Computed values

Q: What does DFT-LDA give for C9H6CrO3 (space group P21/m) (at 2 GPa)?
A: The mean atomic volume is 9.1 Å³/atom.
When C9H6CrO3 (P21/m) at ambient pressure is measured, the volume is 11.10 Å³/atom (100 K, diffraction).

Q: What does r²SCAN+rVV10 give for orthorhombic V2Ni3Pd3 (space group Fmmm)?
A: The mean atomic volume is 12.8 Å³/atom.

Q: What does r²SCAN+D3(BJ)-ATM give for triclinic ordered RbTe0.5Se0.5S2 (space group P1) (uniaxial [001] strain of +1.2%)?
A: The mean atomic volume is 30.9 Å³/atom.

Task: estimate the HISS result for orthorhombic Hf2Zr4FeSn2 (space group Amm2).
Answer: mean atomic volume 21.0 Å³/atom

Task: estimate the optB88-vdW result for monoclinic Ge2H6Zn (space group P2_1/c).
Answer: mean atomic volume 14.2 Å³/atom

Task: estimate the PET-OMat-S (machine-learned potential) result for tetragonal TaRhAuZn (space group I-4m2).
Answer: mean atomic volume 15.7 Å³/atom

Q: What does HSE give for rhombohedral VPd2Au (space group R-3m)?
A: The mean atomic volume is 15.0 Å³/atom.

Task: estimate the GGA-PBEsol result for rhombohedral ZnAg2Mn2O6 (space group R-3).
Answer: mean atomic volume 11.3 Å³/atom

Task: estimate the r²SCAN result for monoclinic Ir3Ni4 (space group C2/m).
Answer: mean atomic volume 12.2 Å³/atom

Task: estimate the r²SCAN result for InGaBi2 (space group C2/m).
Answer: mean atomic volume 28.4 Å³/atom

Q: What does r²SCAN give for tetragonal Fe2Ni9As (space group P4/mmm) (pressurized to 2.5 GPa)?
A: The mean atomic volume is 10.9 Å³/atom.

Q: What does SevenNet-l3i5 (machine-learned potential) give for monoclinic Cu2Zn2F7 (space group C2/m)?
A: The mean atomic volume is 14.6 Å³/atom.

Q: What does DFT-LDA give for CdB2O4 (space group I4/m) (-3.6% uniaxial strain along [001])?
A: The mean atomic volume is 9.2 Å³/atom.

Q: What does GGA-PBEsol give for cubic RhNi7 (space group Fm-3m)?
A: The mean atomic volume is 10.9 Å³/atom.

Q: What does r²SCAN give for trigonal ScSiIO6 (space group P312)?
A: The mean atomic volume is 10.6 Å³/atom.

Task: estimate the MACE-MPA-0 (machine-learned potential) result for tetragonal Cs2NaScCl6 (space group P4/mmm) (P4/mmm ordering, 67% unlike pairs).
Answer: mean atomic volume 30.8 Å³/atom

Q: What does WC give for cubic MoMnFeAl (space group F-43m)?
A: The mean atomic volume is 12.2 Å³/atom.

Q: What does r²SCAN give for Ba4Bi2Se (space group I4/mmm)?
A: The mean atomic volume is 47.4 Å³/atom.

Task: estimate the MACE-MPA-0+D3(BJ) (machine-learned potential) result for In7GaP5Sb3 (space group R3m).
Answer: mean atomic volume 28.2 Å³/atom

Q: What does GGA-PBEsol give for tetragonal Ta5Mo3 (space group P4/mmm)?
A: The mean atomic volume is 16.6 Å³/atom.

Q: What does GGA-PBEsol give for trigonal ordered Ga2.5Al0.5BN4 (space group P3m1)?
A: The mean atomic volume is 9.9 Å³/atom.

Task: estimate the MACE-MPA-0 (machine-learned potential) result for hexagonal TiZnSn (space group P6_3/mmc).
Answer: mean atomic volume 17.6 Å³/atom

Q: What does r²SCAN+rVV10 give for orthorhombic Sr4Ni3P (space group Pmm2)?
A: The mean atomic volume is 25.3 Å³/atom.

Q: What does N12 give for rhombohedral CuAl (space group R-3m)?
A: The mean atomic volume is 13.4 Å³/atom.
In experiments on CuAl (C2/m), the volume is 14.03 Å³/atom (diffraction).